{"compound": "KNaCd2BiSb", "space_group": "Cm", "method": "PBEsol", "cell volume per atom [Å³ per atom]": 30}
{"compound": "BeGeN2", "space_group": "Pna21", "method": "HSE06", "cell volume per atom [Å³ per atom]": 9}
{"compound": "HfNi3", "space_group": "Pmmn", "method": "PBEsol", "cell volume per atom [Å³ per atom]": 13}
{"compound": "K2AuI3Br2", "space_group": "P-1", "method": "PBEsol", "cell volume per atom [Å³ per atom]": 37}
{"compound": "TiMnIrZn", "space_group": "F-43m", "method": "PBEsol", "cell volume per atom [Å³ per atom]": 13}
{"compound": "SrNiIn4", "space_group": "Cmcm", "method": "PET-OMat-S (machine-learned potential)", "cell volume per atom [Å³ per atom]": 24}
{"compound": "LiZrCu4", "space_group": "F-43m", "method": "MS0", "cell volume per atom [Å³ per atom]": 14}
{"compound": "Pt6Al5In3Si", "space_group": "R3", "method": "AM05", "cell volume per atom [Å³ per atom]": 17}
{"compound": "vacancy-ordered double perovskite rubidium hexaiodopalladate", "method": "r2SCAN", "cell volume per atom [Å³ per atom]": 40, "experimental value": "volume = 38.87 Å³/atom (diffraction)"}
{"compound": "Rb4In4Po3Te", "space_group": "Cm", "method": "PET-MAD-S 1.6 (machine-learned potential)", "cell volume per atom [Å³ per atom]": 41}
{"compound": "Li3Hg2In3Se3S5", "space_group": "P1", "method": "HISS", "cell volume per atom [Å³ per atom]": 24}
{"compound": "rocksalt magnesium telluride", "method": "TM", "cell volume per atom [Å³ per atom]": 26, "experimental value": "MgTe (P63mc): volume = 33.00 Å³/atom (diffraction)"}
{"compound": "Cu4SiGeSe6", "space_group": "Cm", "method": "HSE06", "cell volume per atom [Å³ per atom]": 21}
{"compound": "Cu6AlAg", "space_group": "Cmmm", "method": "PBEsol", "remark": "doubtful: it relaxed to a cell whose proportions differ from the given one's by over 8%", "cell volume per atom [Å³ per atom]": 12}
{"compound": "Co2Ga2Sn", "space_group": "P-3m1", "method": "r2SCAN+rVV10", "cell volume per atom [Å³ per atom]": 15}
{"compound": "Rb2Cd2OSeS", "space_group": "P-1", "method": "HSE06", "cell volume per atom [Å³ per atom]": 27}
{"compound": "RhAuCuZn", "space_group": "F-43m", "method": "PET-OMAD-S (machine-learned potential)", "cell volume per atom [Å³ per atom]": 14}
{"compound": "Sc2Co3Ge", "space_group": "P63/mmc", "method": "r2SCAN", "cell volume per atom [Å³ per atom]": 14}
{"compound": "ordered InSe0.5S0.5", "space_group": "P2/m", "method": "PET-OMAD-S (machine-learned potential)", "cell volume per atom [Å³ per atom]": 24}
{"compound": "Sc5Co", "space_group": "C2/m", "method": "PBEsol", "cell volume per atom [Å³ per atom]": 21}
{"compound": "Sr2Ca2SiGe3N4", "space_group": "Pm", "method": "PBEsol", "cell volume per atom [Å³ per atom]": 17}
{"compound": "Zn3Pd5", "space_group": "Cmmm", "method": "r2SCAN", "cell volume per atom [Å³ per atom]": 14}
{"compound": "W3Cr", "space_group": "Fm-3m", "method": "r2SCAN", "cell volume per atom [Å³ per atom]": 15}
{"compound": "MgIrZn", "space_group": "I4mm", "method": "PET-OMAD-S (machine-learned potential)", "cell volume per atom [Å³ per atom]": 15}
{"compound": "Ag2MnSiS4", "space_group": "I-42m", "method": "r2SCAN", "cell volume per atom [Å³ per atom]": 21}
{"compound": "NaRuBi2O6", "space_group": "P21/c", "method": "PBEsol", "remark": "not the ground state", "cell volume per atom [Å³ per atom]": 13}
{"compound": "CaNi2Cu4", "space_group": "I4/mmm", "method": "r2SCAN+rVV10", "cell volume per atom [Å³ per atom]": 13}
{"compound": "MnCdAl4O8", "space_group": "F-43m", "method": "PBEsol", "cell volume per atom [Å³ per atom]": 10}
{"compound": "SrSnO3", "space_group": "R-3c", "method": "PBEsol", "cell volume per atom [Å³ per atom]": 13, "experimental value": "SrSnO3 (Pnma): volume = 13.13 Å³/atom (diffraction)"}
{"compound": "nickel(II) chloride", "space_group": "P63mc", "method": "rVV10", "cell volume per atom [Å³ per atom]": 20, "experimental value": "NiCl2 (R-3m): volume = 20.31 Å³/atom (diffraction)"}
{"compound": "lead(II) sulfide", "space_group": "P21/m", "method": "PBEsol", "cell volume per atom [Å³ per atom]": 29, "experimental value": "PbS (Fm-3m): volume = 26.06 Å³/atom (250 K, diffraction)"}
{"compound": "AgIn5", "space_group": "Cmmm", "method": "MACE-MPA-0 (machine-learned potential)", "cell volume per atom [Å³ per atom]": 25}